Computed values

In the lab, unstrained Ba2ScTaO6 (Fm-3m) shows a band gap of 4.66 eV (powder, diffuse reflectance).
Task: estimate the DFT (PBEsol) result for Ba₂ScTaO₆ (P4/mmm) (+1.5% uniaxial strain along [100]).
Answer: calculated band gap Eg 1.07 eV

Q: What does PBE+D3 give for matlockite-type BaFI?
A: The calculated band gap Eg is 4.21 eV.